crystal  space group  case  functional  remark  result  lab value
Y3Zn2Ga intermetallic  P-3m1  ε_biax = +2.4% in the (0001) plane, all other strains zero  PBEsol  -  density of states within about 0.2 eV of the Fermi level 0.916 states/eV per atom; energy relative to the unstrained cell 13.10 meV/atom; mean in-plane stress, positive in tension 3.756 GPa  -
bismuthinite (Bi2S3)  -  -3% strain applied along the [001] axis  r2SCAN+D3(BJ)  -  calculated smallest direct gap 1.578 eV  Bi2S3 (Pnma): smallest direct gap = 1.7 eV (electrodeposited film)
Ba2Pt3CuSn4 intermetallic  P-4m2  +1.5% strain applied along the [001] axis  PET-OMAD-S (machine-learned potential)  -  energy relative to the unstrained cell 0.923 meV/atom; uniaxial stress, positive in tension 0.804 GPa  -
chromium tantalum niobium carbide (CrTa4NbC6)  P2/m  -  HISS  -  calculated band gap 0.0 eV  -
potassium titanium tungsten nitride (K2TiWN4)  I-4  -  MACE-MPA-0 (machine-learned potential)  -  bulk modulus 46 GPa  -
Zr6AuZn intermetallic  Pm-3  -  PBEsol  -  density of states within about 0.2 eV of the Fermi level 1.077 states/eV per atom  -
niobium telluride (Nb5Te4)  I4/m  +3% strain applied along the [001] axis  MS-B86bl  doubtful: the average over energy may be far from the value at the Fermi level itself, and can even change the other way  density of states within about 0.2 eV of the Fermi level 0.619 states/eV per atom  -
CsCl-type AgSc  -  -  PBEsol  -  density of states within about 0.2 eV of the Fermi level 0.835 states/eV per atom; mean Fermi velocity 4.428 10⁵ m/s  -
UAgAl intermetallic  P63/mmc  -  LDA  -  net magnetic moment 0.8 μB per atom  -
HfTiCoIn intermetallic  P4mm  +1% strain applied along the [110] axis  PBEsol+DMFT  -  largest lasting moment of a d shell in the paramagnet 0.412 μB; largest instantaneous moment of a d shell 1.644 μB; mass enhancement of the quasiparticles 1.341  -
molybdenum tungsten iron arsenide (MoWFe2As4)  Pm  -  r²SCAN  -  mean distance from the W site to its 6 nearest neighbours 2.556 Å  -
PdSe2  Pa-3  at 6 GPa  r²SCAN  -  calculated band gap 0.0 eV  PdSe2 (layered pentagonal, Pbca) at ambient pressure: band gap = 0.49 eV (300 K, photoconductor spectral response)
Ru2PdNi3GeSi2  Amm2  ordering with Amm2 symmetry, 33% of pairs unlike  r²SCAN  -  density 9.163 g/cm³; mean distance to the nearest neighbour 2.333 Å; lattice constant a 7.458 Å; lattice constant b 10.09 Å; lattice constant c 5.911 Å  -
WZnAl2  I-4m2  -  LDA  -  formation energy -0.1 eV per atom  -
strontium scandium oxide (Sr3Sc4O9)  R3  -  vdW-DF-C09  doubtful: it includes the strain energy of another functional's geometry  formation energy -3.6 eV per atom  -
uranium iridium silicide (UIr2Si2)  P4/nmm  -  r²SCAN  not the ground state; doubtful: the cell isn't fully relaxed  density of states within about 0.2 eV of the Fermi level 0.869 states/eV per atom; spin polarisation near the Fermi level 57.19 %; largest spin moment on one atom 2.264 μB  ordered moment = 0.1 μB (CaBe2Ge2 type, for U, neutron diffraction)